* hafnium indium fluoride (HfIn2F8) (space group C2/m): PET-MAD-S 1.6 (machine-learned potential) (remark: without LO-TO splitting) highest Γ-point phonon frequency 627 cm-1
* Co-Ni-Cu compound CoNiCu6 (space group P4/mmm): EAM (force field) (remark: without LO-TO splitting) highest Γ-point phonon frequency 289 cm-1
* barium disilicide (space group P4_332): PBEsol (remark: without LO-TO splitting) highest Γ-point phonon frequency 369 cm-1 [expt.: BaSi2 (orthorhombic, Pnma): highest zone-centre phonon = 486 cm⁻¹ (film, Raman microscopy)]
* CaBi2HfO6 (space group P-6m2): SevenNet-l3i5 (machine-learned potential) (remark: without LO-TO splitting) highest Γ-point phonon frequency 657 cm-1